Simulation summary

* 2H delafossite CuInO2: PBE+D3(BJ) (remark: without LO-TO splitting) highest optical phonon frequency at Γ 697 cm-1; vs lab value: CuInO2 (3-layer polytype, R-3m): highest zone-centre phonon = 678 cm⁻¹ (powder, Raman)
* HgBe3S2Se2 (space group P3m1): SevenNet-0 (machine-learned potential) Voigt–Reuss–Hill shear modulus 28.06 GPa, isotropic Young's modulus in the Voigt–Reuss–Hill (VRH) scheme 72.80 GPa, C11 91.99 GPa, C12 39.83 GPa, C13 36.81 GPa, C33 134.2 GPa
* HfZrSe4, 2D form, εyy = +2.4%, other strain components zero, y in-plane and ⊥ shortest lattice vector: PBEsol hole effective mass mh* harmonically averaged over directions 0.163 m₀, E_strain 4.584 meV/atom, σ2D (uniaxial, tensile positive) 1.586 N/m
* ScV3ZnO8 (space group Cc): PBE+U a-axis lattice constant 5.961 Å, unit-cell parameter b 10.36 Å, c 9.647 Å, β angle of the conventional unit cell 90.70 °
* hexagonal CdSe: PW91 calculated lowest direct bandgap 0.608 eV; vs lab value: band gap = 1.73 eV (wurtzite, at Γ)
* Al4P2AsSb (space group Cm): HSEsol calculated lowest direct bandgap 1.538 eV
* Li2MgPb (space group Fm-3m): PBE formation energy from the elements -0.27 eV per atom
* oP10-CrB4: PBE volume per atom 7.4 Å^3/atom; vs lab value: CrB4 (Immm): volume = 7.48 Å³/atom (293 K, diffraction)
* PbAs2S4 (space group Pnma): PBE me* 0.26 m₀
* PbTiO3 (space group R3m), keeping the BaTiO3 lattice: GW (G0W0@PBE) (remark: doubtful: the step to a band edge, which was taken from another method's bands, may not hold here) calculated lowest direct bandgap 3.981 eV
* SiSn (space group F-43m): LDA formation energy from the elements 0.15 eV per atom
* wurtzite HgTe: PBEsol (remark: without LO-TO splitting) highest optical phonon frequency at Γ 135 cm-1; vs lab value: HgTe (zinc blende, F-43m): highest zone-centre phonon = 116 cm⁻¹ (film, 1.5 K, resonant Raman scattering)
* FeOF (space group Pmn21), -3.6% biaxial strain in the (001) plane, other dimensions held: PBEsol+U largest on-site spin moment 4.200 Bohr magnetons; vs lab value: unstrained FeOF (tetragonal, P42/mnm): ordered moment = 4.8 μB (for Fe, neutron diffraction)
* Zr4Al3C6 (space group P63/mmc), -3% uniaxial strain along [0001]: r2SCAN density of states within about 0.4 eV of the Fermi energy 0.083 states/eV per atom, E_strain 12.98 meV/atom, uniaxial stress (tension positive) -11.23 GPa
* HfNb2CN2 (space group I4mm): PBE formation energy from the elements -1.15 eV per atom
* KYTi2O6 (space group I-42m), on the lattice of KYSn2O6: PBE+U calculated lowest direct bandgap 2.289 eV